DFT results

Compound, Space group, System, Functional, Remark, Result, experimental value
MnGa4, Pnnm, -, PBEsol, not the ground state, density 6.483 g cm⁻³; mean nearest-neighbour (NN) spacing 2.494 Å; lattice parameter a 5.773 Å; unit cell dimension b 7.057 Å; c-axis lattice parameter 4.198 Å; first-shell ⟨d⟩ at the Ga site 2.579 Å, -
ordered In0.5Ga0.5S, "I4/mcm, No. 140", -, PBEsol, -, bulk modulus B 39 GPa, -
ordered SnSe1.75S0.25, "Cm, No. 8", -, r2SCAN, -, hole conductivity effective mass (directional harmonic mean) 0.535 m_0, -
CsRbH4N2, "Pm, No. 6", "biaxial ε∥ = -3%, (001) plane", r2SCAN, -, lowest zone-centre optic mode frequency (negative when imaginary) 40.70 cm-1; average high-frequency dielectric constant 2.734; zero-frequency electronic refractive index (directional average) 1.653, -
SrZnO2, "R-3m, No. 166", "biaxial ε∥ = -1.2%, (0001) plane", LC-ωPBE, -, theoretical Eg (direct) 9.922 eV, "SrZnO2 (Pnma): band gap = 3.95 eV (nanostructure, optical absorption edge)"
NaSrSCl, "R3m, No. 160", -, LDA, -, average electron effective mass 0.34 m_0, -
Cs3OI, "Pm-3m, No. 221", -, PET-MAD-S 1.6 (machine-learned potential), -, polycrystalline longitudinal sound velocity 2.593 km s⁻¹; aggregate shear-wave velocity VS 1.447 km s⁻¹; Debye temperature derived from elastic moduli 140.5 K, -
ordered Hf0.5Ti0.5Zn, "P4mm, No. 99", -, PBEsol, without LO-TO splitting, highest Γ-point phonon frequency 242 cm-1, -
Be4CdS5, "I-4m2, No. 119", -, PBEsol, -, Debye temperature derived from elastic moduli 506.2 K, -
WRu4Al3, Pmmm, -, MS1, -, mean atomic volume 13.7 Å³ per atom, -
TaTi2Mo3, "P4/mmm, No. 123", -, r2SCAN, -, enthalpy of formation -0.06 eV atom⁻¹, -
Ba5RaAs3I3, Cm, -, r2SCAN+SOC, -, theoretical band gap 1.49 eV, -
Ti4CuC2Sb, P-6m2, -, PBEsol, -, mean atomic volume 13.5 Å³ per atom, -
SrAl2S4, I422, -, LDA, -, mean atomic volume 22.0 Å³ per atom, -
AuPS2, "Cm, No. 8", +1.6% [001] uniaxial strain, HSE06+D3, -, lattice parameter a 11.59 Å; unit cell dimension b 3.568 Å; c-axis lattice parameter 4.381 Å; density 5.465 g cm⁻³; mean nearest-neighbour (NN) spacing 2.081 Å; smallest first-neighbour distance of sulfur 1.924 Å, -
Cr2AlB, P63/mmc, -1.6% uniaxial strain along [11-20], SevenNet-0 (machine-learned potential), -, mean atomic volume 10.9 Å³ per atom, -
bcc SF6, "Im-3m, No. 229", -, SG4, -, theoretical Eg (direct) 6.697 eV, -
Ti2W2Ru, I4/mmm, -, r2SCAN, -, mean atomic volume 15.3 Å³ per atom, -
K4InI3Br2, C2/m, -, PBEsol, doubtful, average electron effective mass 0.39 m_0, -
AuZn5, "P-62m, No. 189", -, HSE06, -, density of states within about 0.2 eV of the Fermi energy 0.144 states/eV per atom, -
Zr3Co, "Cmcm, No. 63", +2.25% shear deformation between [010] and [001], LDA, -, density of states within about 0.2 eV of the Fermi energy 1.228 states/eV per atom, -
B2NP, Pmc21, -2.4% biaxial strain in the (100) plane, r2SCAN, -, mean atomic volume 8.3 Å³ per atom, -
Sb4Se3, "R-3m, No. 166", -, optPBE-vdW, -, mean atomic volume 29.8 Å³ per atom, -
Al3BP3As, Pmm2, -0.5% biaxial strain in the (001) plane, PBEsol, -, lowest zone-centre optic mode frequency (negative when imaginary) 83.50 cm-1; mean phonon thermal conductivity κph at a temperature of 300 K 30.67 W/(m·K); orientation-averaged phonon thermal conductivity at 300 K for isotopically pure material 30.77 W/(m·K), -